DFT results

gamma-MoC by PBEsol -> volume 10.2 Å³ per atom
tetragonal V$_{3}$NbN$_{4}$ in P4/mmm by PBEsol -> density of states within about 0.2 eV of the Fermi level 0.761 states/eV per atom
cubic WRu$_{2}$Ag in Fm$\bar{3}$m by PBE -> formation energy 0.37 eV per atom
trigonal TiNbGe in P3m1 by PBE -> density of states within about 0.2 eV of the Fermi level 0.787 states/eV per atom, mean Fermi velocity 2.878 10⁵ m/s
zinc-blende CdSe in F-43m, +1% biaxial strain in the (001) plane, other dimensions held by HSEsol -> calculated band gap 1.37 eV [measured: unstrained CdSe (sphalerite, F-43m): band gap 1.7 eV (300 K, direct)]
rhombohedral ordered Ga$_{0.5}$Al$_{0.5}$N in R3m, (0001) biaxial strain, ε = -1.6% by PBE0@PBE -> calculated smallest direct gap 4.794 eV
SrC$_{2}$-I by PET-OMAD-S (machine-learned potential) -> volume 18.4 Å³ per atom [measured: volume 19.09 Å³/atom (diffraction)]
hexagonal TiO in P6$_{3}$/mmc by WC -> calculated band gap 0.00 eV
trigonal ordered Cd$_{0.5}$Zn$_{0.5}$Se$_{0.5}$Te$_{0.5}$ in P3m1 by PET-OMAD-S (machine-learned potential) -> bulk modulus 47 GPa
zinc-blende ZnSe in F-43m, +2% uniaxial strain along [111] by MACE-MPA-0 (machine-learned potential) -> volume 24.0 Å³ per atom [measured: unstrained ZnSe (F-43m): volume 22.55 Å³/atom (diffraction)]
rhombohedral Ag$_{2}$Cd in R$\bar{3}$m, fixed Ag$_{2}$In cell by r²SCAN -> resistivity times mean free path, ρλ (along c) 9.556 10⁻¹⁶ Ω m²
w-BN in P63mc, -1% biaxial strain in the (10-10) plane by non-SCC DFTB (tight binding) -> energy relative to the unstrained cell 2.983 meV/atom, mean in-plane stress, positive in tension -7.718 GPa